First-principles data

formula  space group  system  theory  remark  ΔEf [eV per atom]  expt.
Ta3WSe8  R-3m  -  r²SCAN+rVV10  -  -0.7  -
monoclinic Ga8Te5Se3  Pm  Pm atomic arrangement with 36% mixed pairs  r²SCAN+D3(BJ)  -  -0.5  -
monoclinic Y3In4Al2  C2/m  -  r²SCAN+SOC  doubtful: it includes the strain energy of another functional's geometry  -0.6  -
tetragonal TiCo2Al  P4/mmm  -  MACE-MPA-0 (machine-learned potential)  -  -0.6  TiCo2Al (Fm-3m): formation enthalpy = -0.57 eV/atom (powder, 298 K, high-temperature direct synthesis calorimetry)
L12 TaRh3  -  -  MS2  -  -0.6  -
TaNb3As2Bi2  Cm  -  PET-MAD-S 1.6 (machine-learned potential)  -  -0.2  -
tetragonal Ru2RhCo4Ni  P4/mmm  -  r²SCAN  doubtful  0.1  -
orthorhombic Zr2NiAu  Pmc2_1  -  r²SCAN  -  -0.5  -
Y3La3Ta2O14  C2  -  LDA  doubtful: it includes the strain energy of another functional's geometry  -3.7  -
triclinic AgAlClBr3  P1  -  BLYP  doubtful: it includes the strain energy of another functional's geometry  -1.1  -
GaAl4P4As  R3m  -  HSE06  -  -0.7  -
Fe6IrGa  R-3m  -  r²SCAN+rVV10  doubtful: it includes the strain energy of another functional's geometry  -0.1  -
orthorhombic RuAg6Pd2  Immm  -  GAM  doubtful: it includes the strain energy of another functional's geometry  0.2  -
Cs4SrCaMg2Bi4  Ama2  -  r²SCAN  -  -0.8  -
hexagonal PdPt2CoGe2  P-6m2  -  MACE-MPA-0 (machine-learned potential)  -  -0.2  -
triclinic MnRh4Au  P-1  -  SevenNet-l3i5 (machine-learned potential)  -  0.0  -